First-principles data

formula, space group, case, functional, calculated energy band gap [eV], experiment
MgSn₃O₄, "C2/m, #12", "2D sheet, 1L", HSE06+D3, 3.13, -
ordered Cd₀.₇₅Hg₀.₂₅O, "Pmn2₁, #31", -, HISS, 1.32, -
Zr₃Pd₂Al, "P4/mmm, #123", "(1 1 0) slab, 8.5 Å thin film", DFT-r2SCAN, 0.00, -
ordered MgAs₀.₅Sb₁.₅, "Cmc2₁, #36", -, TASK, 0.40, -
Hf2Fe3Sn, P63/mmc, -, DFT-HSE06, 0.00, -
Nb8V2Mo, C2/m, "(100) surface, 15.1 Å film", HSEsol, 0.00, -
LiGaO2, R3m, -, DFT-r2SCAN, 1.44, "LiGaO2 (Pna21): band gap = 5.6 eV (powder, optical band gap)"
CoIn₂Cu₂, "Fmmm, #69", -, DFT-r2SCAN, 0.00, -
KNaGe2As2, P3m1, -, HSE03, 0.82, -
RhAl₃, "P6₃/mmc, #194", -, DFT-PBEsol, 0.00, -
Sn₂GeSiO₈, "Imm2, #44", "(1 0 0) slab, 9.7 Å thin film", HSEsol, 3.09, -
TlCu₃Se₂, -, "(100)-cut slab, thickness ≈ 14 Å, Te substituted for the outermost Se", DFT-HSE06, 0.00, -
BaAg2BSe4, I-42m, "(100) surface, 13.6 Å film", DFT-PBEsol, 0.00, -
Nb2CSb, R-3m, -, DFT-PBEsol, 0.00, -
RuIr3, R-3m, "(11-20) surface, 5.4 Å film", DFT-PBEsol, 0.00, -
CaMg₅Se₆, "C2/m, #12", "(0 1 0) slab, 5.9 Å thin film", HISS+SOC, 1.01, -